Formula & Symmetry & System & measured & Method & Remark & Result \\
\hline
SrGeF6 & Fm-3m & - & - & SCAN & - & cell volume per atom 18.6 Å³/atom \\
ordered Ge0.5Si3.5C & Cm & on the lattice of SnSi7C2 & - & DFT (PBEsol) & - & density of states N(E) averaged over approximately E_F ± 0.2 eV 0.057 states/eV per atom \\
GeSi4C2 & R3m & +1% biaxial strain in the (0001) plane & - & hybrid DFT (HSE06) & - & cell volume per atom 14.5 Å³/atom \\
Sr2CrTaO6 & P4/mbm & no spin & - & DFT (PBEsol) & - & calculated band gap E_g 0.00 eV \\
Cu3SbTe4 & C2/m & - & - & DFT (r2SCAN) & - & cell volume per atom 24.0 Å³/atom \\
PtPd2In & P4/mmm & - & - & DFT (r2SCAN) & - & formation enthalpy -0.46 eV atom⁻¹ \\
Cu2CdSnTe4 & I-4 & - & - & r²SCAN+SOC & doubtful: it includes the strain energy of another functional's geometry & configurational energy (I-42m ordering taken as zero) 2.580 meV atom⁻¹ \\
WAu5 & P-62m & - & - & DFT (LDA) & doubtful: it includes the strain energy of another functional's geometry & formation enthalpy 0.28 eV atom⁻¹ \\
InS & Pnnm & +3.38% shear strain between [010] and [100] & unstrained InS (Pnnm): smallest direct gap 2.44 eV (single crystal, 300 K, optical measurements) & hybrid DFT (HSE06) & - & calculated E_g (direct) 2.440 eV; median of the optical transition energies 5.054 eV \\
CsGeTaS5 & P-1 & +3.6% biaxial strain in the (001) plane & - & DFT (r2SCAN) & - & E_strained − E_unstrained 7.635 meV atom⁻¹; average in-plane stress (σ_xx + σ_yy)/2 (tensile > 0) 1.218 GPa \\
ordered Ba0.25Sr0.75O2 & Fmmm & - & - & G0W0+BSE & - & binding energy E_b of the lowest-energy direct exciton 1.904 eV; 589 nm refractive index with excitonic contributions included 1.721 \\
In4AlP3Bi2 & I-4m2 & - & - & hybrid DFT (HSE06) & - & calculated band gap E_g 0.00 eV \\
ZnCdHg3S2Te3 & Pm & -0.5% biaxial strain in the (001) plane & - & DFT (PBEsol) & - & E_strained − E_unstrained 0.432 meV atom⁻¹; average in-plane stress (σ_xx + σ_yy)/2 (tensile > 0) -0.408 GPa \\
MoAl5 & R-3c & - & volume 15.47 Å³/atom (diffraction) & PET-OMAD-S (machine-learned potential) & - & cell volume per atom 15.2 Å³/atom \\
Mg2Cu2BiSb & P-4m2 & - & - & hybrid DFT (HSE06) & without LO-TO splitting & maximum zone-center phonon frequency (no LO-TO splitting) 218 1/cm \\
AuCd2InSe4 & I-42m & - & - & DFT (PBEsol) & - & incompressibility 56 GPa \\
TiIrRhIn & I-4m2 & - & - & WC & - & density of states N(E) averaged over approximately E_F ± 0.2 eV 0.307 states/eV per atom; average v_F 6.103 10⁵ m/s \\
P & Pa-3 & at 4.5 GPa & - & DFT (LDA) & doubtful & density of states N(E) averaged over approximately E_F ± 0.4 eV 0.337 states/eV per atom \\
ZrPt7 & Fm-3m & +1.5% uniaxial strain along [111] & - & DFT (r2SCAN) & - & cell volume per atom 15.9 Å³/atom \\
Co4Pd3Ir & Immm & - & - & DFT (r2SCAN) & - & calculated band gap E_g 0.00 eV \\
NbSn2S3Se3 & R3 & at 4 GPa & - & rev-vdW-DF2 & doubtful: the average over energy may be far from the value at the Fermi level itself, and can even change the other way & density of states N(E) averaged over approximately E_F ± 0.2 eV 0.252 states/eV per atom \\
ZrOTe & P63mc & - & - & rev-vdW-DF2 & - & formation enthalpy -2.07 eV atom⁻¹ \\
C2H6Zn & P21/c & at 1 GPa & - & r²SCAN+D3(BJ) & - & m_h* (harmonic average over directions) 1.603 m_0 \\
USn & R-3m & - & - & DFT (PBEsol) & - & density of states N(E) averaged over approximately E_F ± 0.2 eV 2.190 states/eV per atom; average v_F 2.371 10⁵ m/s; spin polarization around the Fermi energy 56.33 %; highest spin moment of any atom 1.742 μ_B \\